Simulation summary

Within r²SCAN, Bi2Si2O7 (P-1) is found to have a volume of 13.6 Å³/atom.

NaGe2N3 (C2/c) was studied in r²SCAN, where its volume equals 12.4 Å³/atom.

Within r²SCAN, LuAuGe (Pnma) is found to have a volume of 19.4 Å³/atom. When LuAuGe (P63mc) is measured, the volume is 19.68 Å³/atom (diffraction).

Nb2Ni2In (Cmmm) (without spin polarization) was studied in r²SCAN, where its volume equals 15.4 Å³/atom.

Within PBE, Zn2SiS4 (I-42m) is found to have a volume of 21.3 Å³/atom.

LuSc3S6 (C2/m) was studied in r²SCAN, where its volume equals 21.9 Å³/atom.

Cs2TaSbO6 (Imma) was studied in r²SCAN, where its volume equals 15.9 Å³/atom.

Within r²SCAN+rVV10, RbNaPb2Se3 (P-1) is found to have a volume of 31.6 Å³/atom.

Ba4CoTi3O11 (P4/mmm) was studied in r²SCAN, where its volume equals 13.3 Å³/atom.

rhombohedral yttrium oxide fluoride was studied in r²SCAN, where its volume equals 13.1 Å³/atom. In the lab, it shows a volume of 13.10 Å³/atom (diffraction).

calcium dioxide (Pa-3) (without spin polarization) was studied in PBE, where its volume equals 13.6 Å³/atom.

Within r²SCAN, CaIr (Pm-3m) is found to have a volume of 19.4 Å³/atom.

Within r²SCAN+rVV10, YGeTe3 (R-3) is found to have a volume of 33.6 Å³/atom.

YCrSe3 (Pnma) was studied in r²SCAN, where its volume equals 22.0 Å³/atom.

Within r²SCAN, LiAcTiO4 (P4/nmm) is found to have a volume of 12.8 Å³/atom.

KSr2I4Br (I4/mcm) was studied in r²SCAN+rVV10, where its volume equals 37.4 Å³/atom.